First-principles data

At the DFT-PBEsol level, monoclinic Sn5Si7 (space group Cm) shows a lattice constant a of 11.57 Å, a lattice parameter b of 4.099 Å, a unit-cell parameter c of 13.77 Å, a theoretical density of 4.029 g/cm^3, an average distance from each atom to its closest neighbor of 2.460 Å and an angle β between the conventional lattice vectors a and c of 94.55 degrees.

According to DD-RSH-CAM, cubic tin disulfide (space group Fd-3m) has a theoretical band gap of 2.5 eV. In experiments on SnS2 (P-3m1), the band gap is 2.28 eV (single crystal, 300 K, indirect, XPS and IPES).

According to DFT (LDA), rhombohedral ZnGePAs (space group R3m) has a ΔHf of -0.1 eV atom⁻¹.

According to DFT-PBEsol, triclinic Mg4Zn4Se3S5 (space group P1) has an incompressibility of 62 GPa.

According to PBE0, palmierite-type barium orthovanadate (uniaxial [1-100] strain of +1.5%, laterally clamped) has a theoretical direct band gap of 6.300 eV. In the lab, unstrained Ba3V2O8 (R-3m) shows a band gap of 3.57 eV (powder, UV-vis diffuse reflectance).

At the rVV10 level, tetragonal CoNi2Ga (space group P4/mmm) shows a magnetic moment of 0.5 μB per atom.

According to DFT-PBEsol, trigonal InGaAlAs3 (space group P3m1) (uniaxial [0001] strain of -3%) has a V/N of 24 Å³ per atom.

At the DFT (r2SCAN) level, Cu5AgSi (space group P4/mmm) (on the lattice of Pd5AgSi) shows a density of states within about 0.2 eV of the Fermi energy of 0.377 states/eV per atom.

At the hybrid DFT (HSE06) level, cubic aluminum phosphate (space group F-43m) (in the AlVO4 lattice) shows an average distance from each atom to its closest neighbor of 1.618 Å and an average distance from the P site to its 4 nearest neighbors of 1.569 Å.

According to hybrid DFT (HSE06), rhombohedral silver tantalate (space group R-3c) (remark: without LO-TO splitting) has a maximum zone-center phonon frequency (no LO-TO splitting) of 944 cm-1.

At the DFT (r2SCAN) level, rhombohedral Ca3Sc4O9 (space group R3) shows a ΔHf of -3.6 eV atom⁻¹.

According to TASK, Li2MnSnSe4 (space group I-4) (+3% biaxial strain in the (001) plane) has a magnetic moment of 0.0 μB per atom.

At the DFT-PBEsol level, rhombohedral Ba2Rh2Si (space group R-3m) shows an elastic stiffness coefficient c11 of 81.87 GPa, an elastic stiffness coefficient c12 of 27.77 GPa, an elastic stiffness coefficient c13 of 2.49 GPa, an elastic stiffness coefficient c33 of 25.83 GPa and an elastic stiffness coefficient c44 of -2.85 GPa.

At the DFT (r2SCAN) level, trigonal Ba2SrAl2MoO9 (space group P-3m1) shows a V/N of 12 Å³ per atom.

At the DFT (r2SCAN) level, tetragonal SrMgPtGe2 (space group I-4m2) shows a V/N of 20 Å³ per atom.

According to DFT (LDA), ZnHg4Se2Te3 (space group I-4m2) has a V/N of 29 Å³ per atom.

At the DFT (r2SCAN) level, YAgSe2 (space group P212121) shows a lattice constant a of 4.244 Å, a lattice parameter b of 6.820 Å, a unit-cell parameter c of 13.78 Å, a theoretical density of 5.906 g/cm^3 and an average distance from each atom to its closest neighbor of 2.751 Å. As measured, YAgSe2 (P212121) has a density of 5.79 g/cm³ (orthorhombic, AgErSe2 type, X-ray density).

At the PBEsol+D3(BJ) level, InGa2AlAsSb3 (space group Cm) (remark: doubtful: it includes the strain energy of another functional's geometry) shows a mixing enthalpy with respect to Cm Ga3AlAsSb3 and Cm In3AlAsSb3 of -10.62 meV per atom.

According to DFT (r2SCAN), tetragonal Li2ClBr (space group P-4m2) (under 0.5 GPa) has a V/N of 22 Å³ per atom.

According to GW (G0W0 from PBEsol), tetragonal BeGaAlTe4 (space group I-4) ((001) biaxial strain, ε = -0.8%) has a theoretical direct band gap of 2.426 eV.

According to hybrid DFT (HSE06), tetragonal Ta2MoIr (space group P4/mmm) has a V/N of 16 Å³ per atom.

At the SCAN level, rhombohedral LaGaSe2 (space group R-3m) shows a theoretical direct band gap of 2.145 eV.

According to DFT-PBEsol, tetragonal MoCu2Ag (space group P4/mmm) has a ΔHf of 0.2 eV atom⁻¹.

At the DFT-PBEsol level, orthorhombic FeWB4 (space group Immm) shows a density of states within about 0.2 eV of the Fermi energy of 0.545 states/eV per atom, a spin polarization P close to the Fermi level of -11.39 %, a G_Hill of 129.0 GPa, an aggregate Young's modulus Y (VRH) of 337.1 GPa, a largest atomic spin magnetic moment of 2.112 μB and a polycrystalline Poisson's ratio ν (Hill average) of 0.307.